Simulation summary

- Fe3O4 (space group R-3): r2SCAN+U average volume per atom 13.9 Å^3/atom; vs expt.: Fe3O4 (Fd-3m): volume = 10.57 Å³/atom (diffraction)
- Ir5CoMg2B2 (space group #127): DFT-r2SCAN average volume per atom 12.8 Å^3/atom
- HfPtTeSe6 (space group #10): r2SCAN+rVV10 average volume per atom 24.5 Å^3/atom
- Sc4B3Bi (space group #67): DFT-r2SCAN average volume per atom 17.3 Å^3/atom
- Sc2SbS5 (space group #12): r2SCAN+rVV10 average volume per atom 23.1 Å^3/atom
- Ga5Ti3Ba (space group #12): DFT-r2SCAN average volume per atom 19.5 Å^3/atom
- Ni2WV (space group #11): DFT-r2SCAN average volume per atom 12.4 Å^3/atom
- Ti5Na2Se8 (space group #12): DFT-r2SCAN average volume per atom 21.0 Å^3/atom
- CrFeMnCoN4 (space group #82): DFT-r2SCAN average volume per atom 10.6 Å^3/atom
- TaFe2Ca2N5 (space group #4): DFT-HSE06 average volume per atom 14.2 Å^3/atom
- GaMn3CaGe (space group #187): DFT-r2SCAN average volume per atom 18.1 Å^3/atom
- FeCo3 (space group Immm): DFT-r2SCAN average volume per atom 11.2 Å^3/atom
- Li2NiPt6Ga3 (space group I4/mmm): DFT-PBEsol average volume per atom 13.5 Å^3/atom
- BeGeW2Te6 (space group P-1): r2SCAN+rVV10 average volume per atom 27.1 Å^3/atom
- Co2GeO5 (space group #155): r2SCAN+U average volume per atom 11.0 Å^3/atom
- Fe4LiN4 (space group #11): DFT-r2SCAN average volume per atom 10.8 Å^3/atom
- MoNb2Te4 (space group #11): r2SCAN+rVV10 average volume per atom 25.5 Å^3/atom
- TiLu2O5 (space group #62): r2SCAN+U average volume per atom 12.3 Å^3/atom
- Ti2Ga2N (space group P21/m): DFT-r2SCAN average volume per atom 14.2 Å^3/atom
- RuAgS3 (space group #62): r2SCAN+rVV10 average volume per atom 17.0 Å^3/atom
- Na3CoC2O6Cl (space group #203): r2SCAN+U average volume per atom 13.2 Å^3/atom; vs expt.: volume = 13.18 Å³/atom (123 K, diffraction)
- η-carbide Mn3W3C: DFT-r2SCAN average volume per atom 12.8 Å^3/atom
- CoMgCuO3 (space group #11): r2SCAN+U average volume per atom 9.9 Å^3/atom
- VIrO3 (space group #4): r2SCAN+U average volume per atom 10.7 Å^3/atom